Simulation summary

* Cr<sub>2</sub>Ru<sub>5</sub>Rh<sub>5</sub> (Pmma, orthorhombic), superlattice period 2 + 2: r2SCAN meta-GGA formation energy 0.09 eV/atom
* LaAg<sub>2</sub>Al<sub>2</sub> (I4/mmm, tetragonal): LAK density of states within about 0.4 eV of the Fermi level 0.562 states/eV per atom
* NiAs-type IrSn (P6<sub>3</sub>/mmc, hexagonal): PET-MAD-S 1.6 (machine-learned potential) volume 19.4 Å³/atom [measured: volume = 19.05 Å³/atom (diffraction)]
* Sr<sub>2</sub>Ag<sub>2</sub>Pd<sub>2</sub>ZnGe<sub>3</sub> (P-4m2, tetragonal), superlattice period 1 + 1: vdW-DF3-opt1 (remark: doubtful: it includes the strain energy of another functional's geometry) formation energy -0.53 eV/atom
* MgZrCo4 (F-43m): rVV10 magnetic moment 0.56 μB/atom
* Cd2HgSe2Te (Imm2): GGA-PBEsol formation energy -0.39 eV/atom
* Co<sub>2</sub>PtNi<sub>3</sub> (Amm2, orthorhombic): SevenNet-0 (machine-learned potential) shear modulus (Hill average) 73.25 GPa, Young's modulus (Hill average) 199.0 GPa, Poisson's ratio (Hill average) 0.358, longitudinal speed of sound in a polycrystal 5.368 km/s, transverse speed of sound in a polycrystal 2.522 km/s, elastic Debye temperature 371.7 K
* Sr<sub>4</sub>Hg<sub>3</sub>Ga (Pmm2, orthorhombic): r2SCAN meta-GGA volume 32.7 Å³/atom
* zinc-blende HgSe (F-43m): DFT-LDA volume 28.0 Å³/atom [measured: volume = 28.15 Å³/atom (diffraction)]
* Cr<sub>2</sub>Ru<sub>3</sub>Rh<sub>3</sub>Zn<sub>4</sub> (Pmmm, orthorhombic), superlattice period 1 + 1: r2SCAN meta-GGA (remark: doubtful: it includes the strain energy of another functional's geometry) formation energy -0.12 eV/atom
* NiCuSn<sub>4</sub> (P4/mmm, tetragonal): MACE-MPA-0 (machine-learned potential) shear modulus (Hill average) 15.27 GPa, Young's modulus (Hill average) 42.67 GPa, elastic constant C11 91.55 GPa, elastic constant C12 70.69 GPa, elastic constant C13 46.28 GPa, elastic constant C33 110.8 GPa
* ordered Hf<sub>0.5</sub>Zr<sub>0.5</sub>B<sub>2</sub> (P6/mmm, hexagonal), superlattice period 1 + 1: r2SCAN meta-GGA elastic constant C33 452.0 GPa, elastic constant C44 262.8 GPa, Poisson's ratio (Hill average) 0.129, longitudinal speed of sound in a polycrystal 8.200 km/s, transverse speed of sound in a polycrystal 5.352 km/s, elastic Debye temperature 808.5 K
* ordered CoNiSn<sub>0.5</sub>Si<sub>0.5</sub> (Pmc2<sub>1</sub>, orthorhombic), superlattice period 1 + 1: r2SCAN meta-GGA (remark: doubtful: the average over energy may be far from the value at the Fermi level itself, and can even change the other way) density of states within about 0.4 eV of the Fermi level 0.516 states/eV per atom
* ordered Hf<sub>0.5</sub>Ti<sub>0.5</sub>Ir (Pmmm, orthorhombic), superlattice period 3 + 3: r2SCAN meta-GGA density of states within about 0.4 eV of the Fermi level 0.727 states/eV per atom
* Fe<sub>2</sub>CoPt (I4/mmm, tetragonal): BEEF-vdW volume 12.9 Å³/atom
* AuCuAgS2 (P4/mmm), 1 + 1 superlattice: AM05 density of states within about 0.4 eV of the Fermi level 0.213 states/eV per atom
* HfIn3 (I4/mmm): AM05 (remark: doubtful: it includes the strain energy of another functional's geometry) formation energy -0.13 eV/atom
* Pt2Ag (P-3m1): GGA-PBEsol formation energy 0.00 eV/atom
* LaAgCdP2 (P3m1): HSE06 hybrid DFT computed band gap 1.23 eV
* BaAg<sub>2</sub>SbAs (P4/mmm, tetragonal), superlattice period 2 + 2: GGA-PBEsol formation energy -0.50 eV/atom
* CuAu-ordered CuInSe<sub>2</sub>: GGA-PBEsol formation energy -0.40 eV/atom [measured: CuInSe2 (I-42d): formation enthalpy = -200 kJ/mol]
* SiP, free-standing 2D crystal, 180°-twisted bilayer with P in the hollow position: HSE06+D3 computed smallest direct gap 2.732 eV, binding energy of the two layers 0.210 J/m²
* NbIrCo<sub>2</sub> (Ama2, orthorhombic): GGA-PBEsol volume 12.7 Å³/atom
* Pt<sub>2</sub>Al (I4/mmm, tetragonal): HSE06 hybrid DFT formation energy -0.98 eV/atom [measured: Pt2Al (Pmma): formation enthalpy = -264 kJ/mol (quoted from the de Boer 1988 and Pretorius 1991 compilations)]